* (1 1 1) NaTl-type CdLi surface [No. 227], 3.9-Å-thick slab: PBEsol (remark: doubtful: it includes the strain energy of another functional's geometry) surface energy 0.6 J/m^2
* CoMo2S4 [No. 12]: PBE V/N 15 Å3/atom; vs expt.: volume = 15.82 Å³/atom (diffraction)
* MoSeTe [R3m]: PBE+rVV10L (remark: doubtful: it includes the strain energy of another functional's geometry) ΔHf -0.4 eV/atom
* LiAlPI [R3m], Zn substituting for Li, 1 in 7: LDA DOS near EF (about ±0.4 eV) 0.202 states/eV per atom
* SnSiGe4N8 [No. 6]: PBEsol V/N 13 Å3/atom
* MgAlSi4 [P2/m]: PBE (remark: doubtful) DOS near EF (about ±0.4 eV) 0.235 states/eV per atom, largest normal-mode wavenumber at the simulation cell's Brillouin-zone center 446.4 cm⁻¹
* BaCd2Sb2 [P-3m1], (10-11) surface, 11.2 Å film: PBEsol calculated E_gap 0.4 eV
* W2S3Se [No. 6], freestanding sheet, N = 2 layers: PBE+D3(BJ) ⟨dNN⟩ 2.428 Å, vertical height h between the lowest and highest atoms 9.751 Å, average spacing between adjacent layers 6.212 Å
* Na2SO4 [Cmcm]: PBEsol ΔHf -1.9 eV/atom; vs expt.: formation enthalpy = -330.9 kcal/mol, or -2.0499 eV/atom (III, 298 K)
* MgS2 [R-3m]: HSE06 calculated direct band gap 2.178 eV
* Al4TaTi [No. 38], neutral V_{Ti} defect, 36-atom host supercell: PBE DOS near EF (about ±0.4 eV) 0.428 states/eV per atom
* scheelite-type lead(II) tungstate [No. 88]: PBEsol calculated direct band gap 3.281 eV; vs expt.: optical gap = 4.2 eV (room-temperature reflectance maximum)
* germanium monosulfide [No. 160]: PBEsol cell length a 3.759 Å, c-axis length 9.406 Å, volumetric mass density 4.532 g/cc, ⟨dNN⟩ 2.565 Å, closest atom–atom distance 2.565 Å; vs expt.: GeS (amorphous): density = 3.31 g/cm³ (red-brown form, specific gravity)
* Ti2SiGe [Pmmm], neutral Si-on-Ti antisite (site 2 of 2), 32-atom cell: PBE avg. 1NN radial relaxation around the defect (+ outward, − inward) 0.013 Å, max. displacement of host atoms 0.201 Å
* Ga7As2P2Sb3 [No. 1]: r²SCAN+SOC V/N 24 Å3/atom
* (0 0 1) monoclinic silver(I) carbonate surface, 14.8-Å-thick slab: r²SCAN+D3(BJ) electron affinity χ 5.4 eV
* SnZr2Ba3O9 [No. 65]: PBE ΔHf -2.9 eV/atom
* NbTaY2O8 [No. 5]: SevenNet-0 (machine-learned potential) V/N 13 Å3/atom
* InAlAsBi [No. 160]: PBE shear modulus (VRH average) 22.76 GPa, Hill-averaged Young's modulus 57.97 GPa, C11 77.39 GPa, C12 28.28 GPa, C13 22.28 GPa, C33 83.65 GPa
* MoWS2Se2 [No. 160]: r²SCAN+D3(BJ) cell length a 3.236 Å, c-axis length 38.05 Å
* Pb2SSe [No. 99]: PBEsol cell length a 4.248 Å, c-axis length 6.003 Å, volumetric mass density 8.053 g/cc, ⟨dNN⟩ 2.992 Å, closest atom–atom distance 2.987 Å
* monoclinic AlGaO3: MACE-MPA-0 (machine-learned potential) V/N 10 Å3/atom
* ScVTe10 [Amm2], sheet, 1 layer: LDA (remark: doubtful) DOS near EF (about ±0.2 eV) 0.398 states/eV per atom, spin polarization around the Fermi energy 44.59 %
* VTaO5 [No. 10]: r2SCAN average distance from Ta to its 5 nearest neighbors 1.929 Å